According to DFT (r2SCAN), rhombohedral Li₂BiNbO₆ (No. 148) has an electron effective mass of 0.65 m0.
As measured, SiO2 (C2/c) has a volume of 17.22 Å³/atom (diffraction). According to rigid-ion Morse (force field), SiO2 (C2/c) (remark: doubtful: it relaxed to a cell whose proportions differ from the given one's by over 8%) has a volume of 13.3 A^3/atom.
Measurements on MgZn2O3 (alloy, P63mc) find a band gap of 3.99 eV (film, optical transmission). According to PBE+D3(BJ), trigonal MgZn₂O₃ (No. 164) (+1.5% biaxial strain in the (0001) plane) has a computed direct band gap of 1.890 eV.
At the DFT (r2SCAN) level, tetragonal Ir₂GeSi₂ (No. 139) shows a volume of 16.0 A^3/atom.
According to DFT (PBEsol), rhombohedral VMoN₂ (No. 166) has a wavenumber of the lowest-lying optical phonon at the Brillouin zone centre (negative if imaginary) of 112.3 cm^-1.
At the DFT (PBEsol) level, tetragonal Ca₃Ti₂SnO₉ (No. 123) shows a computed direct band gap of 2.396 eV.
According to DFT (PBEsol), cubic KPdF₃ (No. 221) has an incompressibility of 79 GPa.
At the TPSS level, Al5PAs3Sb (Imm2) (+1.2% biaxial strain in the (001) plane) shows a computed direct band gap of 1.222 eV.
When MnTe (P63/mmc) at ambient pressure is measured, the volume is 25.25 Å³/atom (diffraction). At the MACE-MPA-0 (machine-learned potential) level, hexagonal MnTe (No. 194) (at 6 GPa) (remark: doubtful: it relaxed to a cell whose proportions differ from the given one's by over 8%) shows a volume of 19.1 A^3/atom.
In experiments on Ir (Fm-3m), the C44 is 270 GPa (0 K), the Poisson's ratio is 0.26 (fcc, 293 K), the longitudinal speed of sound is 5380 m/s (fcc, 293 K), the transverse speed of sound is 3050 m/s (fcc) and the Debye temperature is 420 K (low-temperature value). According to DFT (PBE), fcc Ir (Fm-3m) has a C44 of 256.3 GPa, a Poisson's ratio νH in the Hill approximation of 0.239, a longitudinal sound speed in the polycrystalline material of 5.402 km/s, a shear sound speed (polycrystalline) of 3.163 km/s and a Debye temperature ΘD from the average sound velocity of 428.2 K.
As measured, Si (Fd-3m) at ambient pressure has a highest zone-centre phonon of 520 cm⁻¹ (Raman scattering). According to WC, Si-III (at 4.5 GPa) (remark: without LO-TO splitting) has a top zone-centre optical mode of 495 cm^-1.
At the r²SCAN+rVV10 level, TaC (F-43m) shows a computed E_gap of 0.00 eV.
According to DFT-LDA, hexagonal TiNiSi (No. 189) (remark: doubtful: it includes the strain energy of another functional's geometry) has a formation energy from the elements of -0.88 eV/atom.
Experimentally, Mo (Im-3m) at ambient pressure has a volume of 15.58 Å³/atom (diffraction). At the MS2 level, bcc Mo (at 3 GPa) shows a volume of 15.3 A^3/atom.
According to PBE+rVV10L, trigonal Cd₂FeClBr₅ (No. 156) has a net spin moment of 0.44 Bohr magnetons per atom.
According to rev-vdW-DF2, gamma-CuTi-type ZrAg has an electronic density of states near the Fermi level (within about 0.2 eV) of 0.571 states/eV per atom and an average Fermi velocity of 4.723 10⁵ m/s.
According to MACE-MPA-0 (machine-learned potential), rhombohedral Li₄CaHgSn₂ (No. 166) has an incompressibility of 28 GPa.
At the BLYP+D3 level, spinel ZnIn₂O₄ (No. 227) (+1% biaxial strain in the (001) plane, other dimensions held) shows a computed E_gap of 1.12 eV.
According to DFT (PBEsol), anatase-type ZrO₂ (No. 141) (on the lattice of SnO2) has an avg. NN distance rNN of 2.058 Å and an average distance from the Zr site to its 6 nearest neighbors of 2.076 Å.
At the hybrid DFT (HSE06) level, Sr2GaVO6 (Fm-3m) shows a computed direct band gap of 2.924 eV.
In experiments on Ba2Zr6BCl17 (I4/m), the volume is 25.01 Å³/atom (diffraction). According to DFT (PBEsol), tetragonal Ba₂Zr₆BCl₁₇ (No. 87) has a volume of 25.1 A^3/atom.
According to optB88-vdW, Ni2As2S3Se3 (R3) (remark: doubtful: the cell's symmetry or starting geometry may have kept it from a lower structure) has a formation energy from the elements of -0.15 eV/atom.
At the DFT (PBEsol) level, tetragonal Cs₃ZnCl₅ (No. 140) (+1.5% uniaxial strain along [100], other dimensions held) shows an electron effective mass of 0.42 m0.
According to DFT (PBE), trigonal Cd₂HgS₃ (No. 156) (+2% biaxial strain in the (0001) plane) (remark: doubtful: the gap is so narrow that the bands may be inverted) has an electron effective mass of 0.05 m0.